Crystal  Space group  System  Functional  Remark  Result  experimental value
CuAlCr4S8  F-43m  at 9 GPa  PBE  -  lattice constant a 9.695 Å; density 4.045 g/cm³; mean distance to the nearest neighbour 2.254 Å; shortest distance from S to its first shell of neighbours 2.224 Å; longest distance from S to its first shell of neighbours 2.384 Å; change in volume -7.819 %  CuAlCr4S8 (F-43m) at ambient pressure: a = 9.941 Å (300 K, synchrotron powder XRD)
HfTi2TaN4  P3m1  -  PBE  -  lattice constant a 3.012 Å; lattice constant c 21.32 Å; density 10.13 g/cm³; mean distance to the nearest neighbour 2.176 Å  -
HfTi7Si8  Pmmm  +0.8% uniaxial strain along [010]  PET-MAD-S 1.6 (machine-learned potential)  -  volume 14.9 Å³/atom  -
HfTa3  P-6m2  -  RPBE  -  density of states within about 0.2 eV of the Fermi level 1.459 states/eV per atom; mean Fermi velocity 3.315 10⁵ m/s  -
O6Si2Ti  C2  -  PBE  -  volume 15.4 Å³/atom  -
AlGaPSb  P3m1  -  PET-OMat-S (machine-learned potential)  -  lowest optical phonon at the zone centre (negative if imaginary) 35.76 cm⁻¹  -
Ta4Si3Ge  Cmmm  -  LDA  -  calculated band gap 0.00 eV  -
HSi3  P-3m1  +2% equibiaxial strain in (0001)  rev-vdW-DF2  without LO-TO splitting  highest zone-center phonon frequency 2108 cm-1  -
BLiSe2  P3m1  -  revPBE+D3(BJ)  without LO-TO splitting  highest zone-center phonon frequency 803 cm-1  -
2H-silicon carbide  P6_3mc  (11-20) plane strained biaxially by +2%, remaining dimensions unchanged  GFN1-xTB (tight binding)  without LO-TO splitting  highest zone-center phonon frequency 661 cm-1  unstrained SiC (3-layer polytype, F-43m): highest zone-centre phonon = 795 cm⁻¹ (Raman)
C2HfSi  P6_3mc  +1.5% equibiaxial strain in (0001)  PBEsol  -  calculated band gap 1.04 eV  -
In2NSb  P3m1  -  LDA  doubtful: it includes the strain energy of another functional's geometry  formation energy 0.25 eV/atom  -